Simulation summary

Task: estimate the r²SCAN+D3(BJ) result for a two-dimensional crystal of S$_{3}$SeZr$_{2}$ in Pmn2$_{1}$, orthorhombic (2 layers) (remark: doubtful).
Answer: ionization potential (IP) 6.4 eV
Measurements on ZrS1.5Se0.5 (alloy, P-3m1) find an ionisation energy of 6.74 eV ((001) face, photoemission threshold).

Task: estimate the DFT (r2SCAN) result for a (0 1 0)-oriented surface of Cl$_{3}$FK$_{2}$V in Immm, orthorhombic (12.2 Å film) (remark: not the ground state).
Answer: max. atomic spin moment m$_{s}$ 2.398 μB